First-principles data

crystal	symmetry	theory	atomic volume [Å^3/atom]	observed
manganese(II) sulfate	Cmcm	GGA-PBE	13	volume 12.09 Å³/atom (diffraction)
HgMgSe2	P-4m2	GGA-PBEsol	28	-
HfZr	P-6m2	GGA-PBE	23	-
GaInSb2	P3m1	PET-OMAD-S (machine-learned potential)	32	-
CdHgSe3Zn	P3m1	PET-MAD-S 1.6 (machine-learned potential)	27	-
Lu2Si3N4O3	P-421m	GGA-PBE	12	-
Cl6PbRb4	R-3c	PET-MAD-S 1.6+D3(BJ) (machine-learned potential)	33	-
rutile vanadium dioxide	-	MACE-MPA-0 (machine-learned potential)	10	volume 9.77 Å³/atom (diffraction)
Mg5O10Si2Zn	C2/m	GGA-PBE	11	-
Ge2NiTi	Pmn21	GGA-PBEsol	14	-
AgGeLi2	R-3m	r²SCAN	15	volume 15.20 Å³/atom (150 K, diffraction)
Na4Se6SnZr	P1	GGA-PBEsol	24	-
MoO9ReW	P3m1	MACE-MPA-0 (machine-learned potential)	14	-
Ba3P4	Fdd2	CHGNet 0.3.0 (machine-learned potential)	31	volume 29.74 Å³/atom (diffraction)
MnP-type nickel germanide	-	RPBE	14	volume 13.40 Å³/atom (diffraction)
2H-tin(IV) sulfide	-	PBE+D3(BJ)	22	-
Al3InAs4	P-43m	GFN1-xTB (tight binding)	23	-
TiW	Cmmm	SevenNet-l3i5 (machine-learned potential)	16	-
Hf3S5Se	Cm	r2SCAN+D3(BJ)	23	-
CoMoTi	Ima2	EAM (force field)	15	-
MoSi4Ti	F222	PET-OMat-S (machine-learned potential)	14	-
AlIn3Mg10	Cm	PET-MAD-S 1.6 (machine-learned potential)	22	-
MgO4SiZn	Imma	GGA-PBEsol	10	-
dhcp palladium	-	MEAM (force field)	15	Pd (Fm-3m): volume 14.71 Å³/atom (diffraction)
AlAs3GaIn2Sb	Pm	PET-MAD-S 1.6 (machine-learned potential)	27	-
NbS4Sn	P2/m	PBE+D3(BJ)	21	-
CdMg3	Pm-3m	DFT-LDA	20	-
CuGa2	Fm-3m	GGA-PBEsol	16	CuGa2 (P4/mmm): volume 15.59 Å³/atom (diffraction)
rubidium cadmium bromide	Pm-3m	MACE-MPA-0 (machine-learned potential)	35	-
Cd3SSe2TeZn	Cm	GGA-PBEsol	27	-
rock-salt lead(II) telluride	-	GGA-PBE	35	volume 33.90 Å³/atom (diffraction)
HfMn8Zr3	P3m1	SevenNet-0 (machine-learned potential)	14	-